monoclinic CdI2Cl [C2]
functional: PBEsol
formation energy: -0.68 eV/atom

monoclinic Zn8AgAu [P2/m], on the lattice of Ni8AgAu
functional: BEEF-vdW
density of states within about 0.2 eV of the Fermi level: 0.268 states/eV per atom

Ba2MgCdPt4In2 [C222]
functional: mBEEF
density of states within about 0.4 eV of the Fermi level: 0.472 states/eV per atom

cubic BaWF6 [Fm-3m], +2% uniaxial strain along [001]
functional: r²SCAN
energy relative to the unstrained cell: 2.959 meV/atom
uniaxial stress, positive in tension: 1.827 GPa

tetragonal YCoAl5 [P4/mmm], +1% uniaxial strain along [100]
functional: PBEsol+DMFT
calculated band gap: 0.00 eV

orthorhombic perovskite strontium zirconate [Pnma], +1% biaxial strain in the (001) plane
functional: PBEsol
volume: 13.8 Å³/atom
experiment: unstrained SrZrO3 (Pnma): volume 13.79 Å³/atom (diffraction)

cubic CaHfIrAl [F-43m]
functional: HSE06
calculated band gap: 1.66 eV

MgIn2S4 [P-42m], on the lattice of MgIn2Se4
functional: MS2
calculated smallest direct gap: 1.842 eV

NaLa2TaS4O2 [P1]
functional: r²SCAN
remark: doubtful: the cell and its end members may not have kept one structure
energy of mixing from NaLa2TaO6 and NaLa2TaS6 in the R3 structure: -57.70 meV/atom

LiVF6 [C2/m], +1.2% uniaxial strain along [001]
functional: r2SCAN+D3(BJ)
calculated smallest direct gap: 3.429 eV

alpha-rhombohedral boron, -1.5% uniaxial strain along [11-20]
functional: r²SCAN
remark: without LO-TO splitting
highest zone-center phonon frequency: 1201 cm-1

monoclinic PtS2Cl2 [C2/m], +1.6% uniaxial strain along [010]
functional: r2SCAN+D3(BJ)
volume: 20.9 Å³/atom

MgZn2Hg3Se4Te2 [Cm]
functional: AM05
calculated band gap: 0.56 eV

hexagonal Ag3Al [P-6m2]
functional: rSCAN
calculated band gap: 0.00 eV

tetragonal Ga4BAs5 [I-4]
functional: GFN1-xTB (tight binding)
bulk modulus: 68 GPa

cubic MgScZnNi [F-43m]
functional: PBEsol
phonon-limited resistivity at 300 K: 14.9 μΩ cm

trigonal Sc2InAlN4 [P3m1]
functional: SevenNet-l3i5 (machine-learned potential)
volume: 13.9 Å³/atom

LaAu4 [I4/mmm]
functional: r²SCAN
volume: 21.7 Å³/atom

monoclinic RbPBr6 [C2/m]
functional: PBEsol
bulk modulus: 9 GPa

LuCuSn [P63/mmc]
functional: vdW-DF-cx
remark: doubtful: it includes the strain energy of another functional's geometry
formation energy: -0.49 eV/atom

monoclinic SrInBi2 [C2/m]
functional: PBEsol
volume: 29.9 Å³/atom

rhombohedral TiAs2S6 [R3], -1.5% biaxial strain in the (0001) plane
functional: HSE06+D3
lattice constant a: 6.096 Å
lattice constant c: 19.92 Å
density: 3.030 g/cm³
mean distance to the nearest neighbour: 2.185 Å
shortest distance from As to its first shell of neighbours: 2.154 Å
longest distance from As to its first shell of neighbours: 2.345 Å

hexagonal FrScS2 [P6_3/mmc], on the lattice of FrScSe2
functional: r²SCAN
calculated band gap: 2.13 eV

tetragonal Ti3NiRh2 [P4/mmm]
functional: HISS
volume: 14.1 Å³/atom